Calculated properties

MgZn2O3 (100) in C2/m, thickness t = 8.9 Å | DFT (LDA) | E_vac − E_VBM 4.99 eV
Al4SnO8 in C2/m, neutral v(Al) (4-fold site), 26-atom host supercell | DFT-PBEsol | avg. 1NN radial relaxation around the defect (+ outward, − inward) 0.186 Å | maximum host-atom displacement 0.269 Å
GaAlAsSb in Pm, neutral As(Sb) (site 3 of 4), 32-atom host supercell | DFT-PBE | calculated energy gap between occupied and unoccupied states 0.089 eV
In5N2As3 in Cm | DFT-PBEsol | N(E) within ~0.4 eV of EF 0.154 states/eV per atom
defect chalcopyrite CdIn2Se4, neutral In(Cd), 35-atom simulation cell, with respect to the elemental phases | vdW-DF-C09 | formation energy 0.69 eV
Mg4SnSiO8 in F-43m | SevenNet-0 (machine-learned potential) | volume per atom 10.7 Å^3/atom
δ′-NbN | DFT-PBE | N(E) within ~0.4 eV of EF 0.212 states/eV per atom
Y2O3 in R-3c | PET-MAD-S 1.6 (machine-learned potential) | volume per atom 14.6 Å^3/atom [experiment: Y2O3 (Ia-3): volume = 14.87 Å³/atom (diffraction)]
TeSe (110) in P4/mmm, thickness t = 17.2 Å | SCAN (remark: doubtful: it includes the strain energy of another functional's geometry) | surface energy γ 0.22 J/m^2
Na5C3N6 in Im-3m, O(C), on 1 of 6 sublattice sites | optB86b-vdW (remark: doubtful: it includes the strain energy of another functional's geometry) | substitution energy E_sub 3.05 eV
ordered Ta0.5Nb0.5S2 in P63/mmc, As(S) (next to 3 Ta), doped with 12.5% arsenic | optB88-vdW | N(E) within ~0.4 eV of EF 0.566 states/eV per atom
NbSeTe in P63mc | MACE-MPA-0 (machine-learned potential) (remark: doubtful: it includes the strain energy of another functional's geometry) | heat of formation -0.65 eV atom⁻¹
GaH3 in Fd-3m | DFT-PBEsol | volume per atom 12.2 Å^3/atom
NbTiN2 (10-10) in P-3m1, thickness t = 5.0 Å | DFT-PBEsol | nearest-neighbor distance averaged over all atoms 2.041 Å | z_max − z_min of the slab's atomic positions 3.705 Å | minimum interatomic distance 1.963 Å
MoAlB MAB phase in Cmcm | DFT-PBEsol | volume per atom 11.5 Å^3/atom [experiment: volume = 11.61 Å³/atom (diffraction)]
Mg4TeSe3 in R3m, (11-20) surface, 10.8 Å film | DFT-HSE06 | calculated direct gap Eg,dir 2.987 eV